Calculated properties

rhombohedral AlGeSe3 (R-3) | HSE06 | theoretical band gap: 2.00 eV
tetragonal lithium metaborate (LiBO2) (I-42d) | HSE06 | theoretical band gap: 9.21 eV; vs experiment: LiBO2 (P21/c): optical gap = 7.56 eV (vacuum-UV transmission cutoff)
monoclinic TiSn9O20 (C2/m) | HSE06 | theoretical band gap: 3.27 eV
tetragonal Ra3Bi2O6 (I4/mmm) | HSE06 | theoretical band gap: 1.29 eV
orthorhombic Ca3Al2Ge2 (Immm) | r²SCAN | theoretical band gap: 0.00 eV
hexagonal La2Mn3Cu9As7 (P-6) | r²SCAN | theoretical band gap: 0.25 eV
Mg2SiO4 (P-3m1) | HSE06 | theoretical band gap: 6.67 eV; vs experiment: Mg2SiO4 (forsterite, Pnma): band gap = 7.8 eV
orthorhombic terbium(III) selenide (Tb2Se3) (Pnma) | HSE06+D3 (remark: 4f levels left out) | theoretical band gap: 0.77 eV
monoclinic Cu2Ga2Se3S (C2) | HSE06 | theoretical band gap: 1.54 eV; vs experiment: CuGaS0.5Se1.5 (alloy, I-42d): band gap = 1.87 eV (experimental value quoted from Samanta)
monoclinic CaLu2Te4 (P2/m) | r2SCAN+rVV10 | theoretical band gap: 0.86 eV
orthorhombic LiAg2Cl3 (Cmc2_1) | r²SCAN | theoretical band gap: 2.64 eV
orthorhombic Sc2TiO5 (Cmc2_1) | r2SCAN0 | theoretical band gap: 6.17 eV
rhombohedral MgMnF6 (R-3) | r2SCAN+U | theoretical band gap: 3.56 eV
calcium bromapatite (Ca5(PO4)3Br) | HSE06 | theoretical band gap: 6.25 eV
tetragonal gold(I) chloride (AuCl) (I4_1/amd) | DD-r2SCANH with spin-orbit coupling | theoretical band gap: 2.70 eV
orthorhombic Ti2ZnGa3 (Cmmm) | r²SCAN | theoretical band gap: 0.00 eV
Ca4HgO5 (C2/m) | GW (G₀W₀@r2SCAN) | theoretical band gap: 3.29 eV
layered LiRhO2 (R-3m) | HSE06 | theoretical band gap: 3.36 eV
tetragonal YMnB (P4/nmm) | r²SCAN | theoretical band gap: 0.00 eV
triclinic silver(II) hexafluoroantimonate (AgSb2F12) (P-1) | HSE06 | theoretical band gap: 2.92 eV
tetragonal Mg3WN4 (I4/mmm) | HSE06 | theoretical band gap: 0.00 eV
AgGa3As2Se2 (P-4m2) | HSE06 | theoretical band gap: 1.00 eV
orthorhombic Ag3PSe4 (Pmn2_1) | DD-r2SCANH with spin-orbit coupling | theoretical band gap: 1.54 eV
hexagonal phosphorus pentafluoride (PF5) (P6_3/mmc) | evGW0 | theoretical band gap: 14.15 eV